compound & space group & case & method & remark & V/N [Å³/atom] & experiment \\
\hline
SrCaAg & Cmcm & - & r²SCAN & - & 34.2 & - \\
strontium lithium copper phosphide Sr$_{2}$LiCuP$_{2}$ & Pmm2, No. 25 & SL with (m, n) = (2, 2) & r²SCAN & - & 21.6 & - \\
Eu$_{2}$Li$_{2}$Te$_{2}$HF & P-4m2, No. 115 & SL with (m, n) = (1, 1) & PBEsol & - & 20.1 & - \\
matlockite-type BaFI & - & - & r²SCAN & - & 29.2 & volume = 28.74 Å³/atom (diffraction) \\
hafnium zirconium nickel germanide HfZrNi$_{2}$Ge$_{4}$ & P4mm, No. 99 & - & HSE12 & - & 15.9 & - \\
MgZnPN$_{3}$ & Cm, No. 8 & SL with (m, n) = (1, 1) & r²SCAN & - & 10.6 & - \\
Hf-Sc-Cu compound HfSc$_{2}$Cu & P4/mmm, No. 123 & - & r²SCAN & - & 20.1 & - \\
CoCuPtAl2 & Pmm2 & 1 + 1 superlattice & PBEsol & - & 12.9 & - \\
iron cobalt ruthenium germanide FeCoRuGe & F-43m, No. 216 & SL with (m, n) = (1, 1) & PBEsol & - & 12.2 & - \\
Nb-Cd-Ir compound Nb$_{2}$Cd$_{3}$Ir$_{3}$ & R-3m, No. 166 & SL with (m, n) = (1, 1) & PBEsol & - & 16.3 & - \\
zirconium carbide Zr$_{4}$C & Pm-3m, No. 221 & - & PBEsol & - & 19.2 & - \\
Ti-Al-Sn compound Ti$_{6}$AlSn & P-3m1, No. 164 & SL with (m, n) = (2, 2) & r²SCAN & - & 17.2 & - \\
Na$_{2}$SiO$_{3}$ & Cmc2$_{1}$, No. 36 & - & r²SCAN & - & 12.7 & volume = 12.58 Å³/atom (diffraction) \\
vanadium ruthenium zinc silicide V$_{2}$Ru$_{4}$ZnSi & P4/nmm, No. 129 & SL with (m, n) = (2, 2) & r²SCAN & - & 13.1 & - \\
Ni-Ru-Al compound NiRuAl$_{3}$ & Cmmm, No. 65 & SL with (m, n) = (1, 1) & PBEsol & - & 13.1 & - \\
Zr$_{3}$Ti$_{3}$CN$_{2}$ & P31m, No. 157 & SL with (m, n) = (1, 1) & HISS & doubtful & 14.4 & - \\
strontium gold aluminum arsenide Sr$_{2}$Au$_{3}$Al$_{4}$As & P-4m2, No. 115 & - & PET-OMat-S (machine-learned potential) & - & 21.7 & - \\
TaRhCuNi3 & R3m & - & PBEsol & - & 12.0 & - \\
yttrium silver silicide YAgSi & P6$_{3}$/mmc, No. 194 & - & HISS & - & 20.7 & - \\
yttrium lutetium bismuth oxide YLuBi$_{2}$O$_{8}$ & C2, No. 5 & SL with (m, n) = (1, 1) & r²SCAN & - & 13.0 & - \\
Cu3Au-type CrPt$_{3}$ & - & - & MS-B86bl & - & 14.4 & volume = 14.52 Å³/atom (diffraction) \\
Nb-Pd-Al compound NbPd$_{2}$Al & P6$_{3}$/mmc, No. 194 & - & PET-OMAD-S (machine-learned potential) & - & 15.9 & - \\
NaLiTiCrSe$_{4}$ & P2, No. 3 & SL with (m, n) = (2, 2) & MACE-MPA-0 (machine-learned potential) & - & 20.3 & - \\
Sc$_{2}$Ag$_{2}$Cu$_{2}$InGa & P-4m2, No. 115 & SL with (m, n) = (3, 3) & PET-MAD-S 1.6 (machine-learned potential) & - & 16.9 & - \\
Ca2Ni3CuSiGe & P3m1 & 1 + 1 superlattice & SevenNet-0 (machine-learned potential) & - & 17.7 & - \\
strontium palladium zinc germanide Sr$_{2}$Pd$_{4}$ZnGe$_{3}$ & P-4m2, No. 115 & - & r²SCAN & - & 19.7 & - \\
Nb-Cu compound Nb$_{5}$Cu & Cmmm, No. 65 & - & PET-MAD-S 1.6 (machine-learned potential) & - & 17.1 & - \\
Sc-Cu-Pt compound Sc$_{3}$CuPt & P2/c, No. 13 & SL with (m, n) = (2, 2) & r2SCAN+SOC & - & 20.0 & - \\
BiSeI & P6$_{3}$mc, No. 186 & - & HSE06+D3(BJ) & - & 32.5 & BiSeI (Pnma): volume = 32.34 Å³/atom (293 K, diffraction) \\
Sr-Ca-Au-Zn compound SrCaAu$_{2}$Zn$_{2}$ & Pmc2$_{1}$, No. 26 & SL with (m, n) = (1, 1) & SevenNet-l3i5 (machine-learned potential) & - & 23.2 & - \\
Co$_{2}$HfSiGe & P4/mmm, No. 123 & SL with (m, n) = (2, 2) & MACE-MPA-0 (machine-learned potential) & - & 14.1 & - \\
NiSiGe & P4/mmm, No. 123 & SL with (m, n) = (2, 2) & SevenNet-0 (machine-learned potential) & - & 14.5 & - \\